Calculated properties

Fe2Co3Pt3 [P4mm] by PW91 -> net magnetic moment 1.4 μB/atom
Hf5CN4 [R-3m], +3% biaxial (0001) strain at constant perpendicular cell length by PET-OMAD-S (machine-learned potential) -> energy relative to the unstrained cell 36.19 meV/atom, mean in-plane stress, positive in tension 15.70 GPa
InGaAl2O6 [Cm], [001] axis strained uniaxially by +1% by LDA -> volume 10 Å³/atom
Ni2PAs [C2/m], (100) biaxial strain, ε = +0.8% by PBEsol -> density of states within about 0.2 eV of the Fermi level 0.457 states/eV per atom, energy relative to the unstrained cell 1.391 meV/atom, mean in-plane stress, positive in tension 2.163 GPa
SrCa2MgSn2 [Pmn2_1] by PBE0 (remark: doubtful: the step to a band edge, which was taken from another method's bands, may not hold here) -> calculated smallest direct gap 1.094 eV
Hf2Ti5IrSi8 [Pm] by PET-OMat-S (machine-learned potential) (remark: without LO-TO splitting) -> highest zone-center phonon frequency 439 cm-1
CaSrTi2O6 [P4mm], +3% biaxial strain in the (001) plane by PBE -> energy relative to the unstrained cell 17.61 meV/atom, mean in-plane stress, positive in tension 7.971 GPa
Lu3Pt2PdBi3 [Imm2] by PBE (remark: doubtful) -> density of states within about 0.2 eV of the Fermi level 0.063 states/eV per atom
Si3Ge3N8 [Pm] by PBEsol -> calculated band gap 3.1 eV
MgZnO2 [C2/m], at 2.5 GPa by SevenNet-0 (machine-learned potential) -> volume 10 Å³/atom
Al2PAs [P-4m2] by SevenNet-l3i5+D3(BJ) (machine-learned potential) -> bulk modulus 88 GPa
TiGeSi2O8 [P3m1], lattice fixed to that of SnGeSi2O8 by SCAN -> calculated smallest direct gap 4.770 eV
HfTi3Si4 [Pmmm], +4.5% biaxial (010) strain at constant perpendicular cell length by PBEsol -> calculated band gap 0.0 eV
Ba2Ta2O7 [Fd-3m] by MACE-MPA-0+D3(BJ) (machine-learned potential) -> shear modulus (Hill average) 76.99 GPa, Young's modulus (Hill average) 196.1 GPa, elastic constant C11 220.5 GPa, elastic constant C12 106.2 GPa, elastic constant C44 94.01 GPa, Poisson's ratio (Hill average) 0.274
CaCu5-type YCo5, (0001) biaxial strain, ε = -1.5% by LDA -> density of states within about 0.2 eV of the Fermi level 1.729 states/eV per atom, spin polarisation near the Fermi level -61.62 %, largest spin moment on one atom 1.386 μB; vs experiment: unstrained YCo5 (P6/mmm): ordered moment 1.77 μB (for Co, polarized neutron diffraction)
cesium hexaiodostannate(IV) double perovskite, [111] axis strained uniaxially by -1% by WC -> energy relative to the unstrained cell 0.364 meV/atom, uniaxial stress, positive in tension -0.295 GPa
Zr5SiN8 [R-3m] by PBE -> density 5.493 g/cm³, mean distance to the nearest neighbour 2.056 Å, lattice constant a 6.432 Å, lattice constant c 15.10 Å, mean distance from the Zr site to its first shell of neighbours 2.170 Å
YAg3C [Pm-3m], lattice fixed to that of ScAg3C by revPBE+SOC -> density of states within about 0.2 eV of the Fermi level 0.691 states/eV per atom
TaIr2WO8 [Cmm2] by PET-OMAD-S (machine-learned potential) (remark: doubtful: it relaxed to a cell whose proportions differ from the given one's by over 8%) -> volume 11 Å³/atom
BaCaW2O8 [I-4] by PBEsol (remark: doubtful) -> mean electron effective mass 2.05 m_e
LuScO3 (lutetium scandium oxide) [R3m], [0001] axis strained uniaxially by -1.5% by PBEsol -> volume 13 Å³/atom
rutile SnO2 [P42/mnm] by PBE+D3 -> lowest optical phonon at the zone centre (negative if imaginary) 87.05 cm⁻¹
Be2NiCo [Fm-3m] by LDA -> density of states within about 0.2 eV of the Fermi level 0.363 states/eV per atom, mean Fermi velocity 5.044 10⁵ m/s
lithium niobate-type TiFeO3, [0001] axis strained uniaxially by +0.8% by PBE -> lattice constant a 5.101 Å, lattice constant c 13.93 Å, density 4.814 g/cm³, mean distance to the nearest neighbour 1.941 Å, shortest distance from Fe to its first shell of neighbours 2.055 Å, longest distance from Fe to its first shell of neighbours 2.121 Å; vs experiment: unstrained TiFeO3 (R3c): a = 5.123, c = 13.76 Å (powder diffraction); unstrained TiFeO3 (wangdaodeite (LiNbO3 type), R3c): density 4.9 g/cm³
ScBiFe2O6 [R3], without spin polarization by LDA -> density of states within about 0.2 eV of the Fermi level 0.852 states/eV per atom
cubic yttrium(III) oxide [Ia-3], under 12 GPa by PBEsol -> calculated smallest direct gap 4.420 eV; vs experiment: Y2O3 (Ia-3) at ambient pressure: band gap 5.5 eV
HfZrTi2Se8 [P3m1], -1% biaxial strain in the (0001) plane by r2SCAN+D3(BJ) -> volume 23 Å³/atom
W3MoS8 [Pmm2], -1.5% biaxial strain in the (010) plane, other dimensions held by PBE+D3(BJ) -> calculated smallest direct gap 1.307 eV; vs experiment: Mo0.25W0.75S2 (alloy, P63/mmc): band gap 2.27 eV (1 layer, 300 K, scanning tunnelling spectroscopy)
SmMn4Cu5Si4 [I4/mcm] by PBE -> lattice constant a 7.956 Å, lattice constant c 12.03 Å
Al4TeSeS2 [P3m1], [1-100] axis strained uniaxially by +0.75% by PBE+D3(BJ) -> energy relative to the unstrained cell 0.320 meV/atom, uniaxial stress, positive in tension 0.649 GPa
Ba2AlTaO6 (barium aluminum tantalate) [Fm-3m] by SevenNet-0 (machine-learned potential) (remark: without LO-TO splitting) -> highest zone-center phonon frequency 739 cm-1
fluorite zirconium oxide, under 5 GPa by PBE -> volume 11 Å³/atom; vs experiment: ZrO2 (Fm-3m) at ambient pressure: volume 11.34 Å³/atom (diffraction)